Computed values

orthorhombic AlMo4N5 (space group Cmcm); r2SCAN; net spin moment: 0.00 μB per atom
monoclinic AlAsCa2O6 (space group P2_1/c); HSEsol; theoretical band gap: 5.04 eV
orthorhombic Hf2N2Te (space group Cmc2_1); HSE06; volume per atom: 22.1 Å3/atom
half-Heusler LiMgP (space group F-43m); r2SCAN; theoretical density: 1.92 g cm⁻³; energy relative to competing phases: -89 meV/atom; atomisation energy per atom: 3.13 eV/atom
orthorhombic zinc telluride (space group Pnnm); r2SCAN+rVV10; theoretical band gap: 1.81 eV [measured: ZnTe (F-43m): band gap 2.39 eV (2 K)]
monoclinic AsAuFe2 (space group P2_1/m); r2SCAN+rVV10; volume per atom: 14.9 Å3/atom
rhombohedral FeMgNiO6Ru (space group R3); r2SCAN; volume per atom: 10.2 Å3/atom
rock salt caesium hydride (space group Fm-3m); r2SCAN+rVV10; net spin moment: 0.00 μB per atom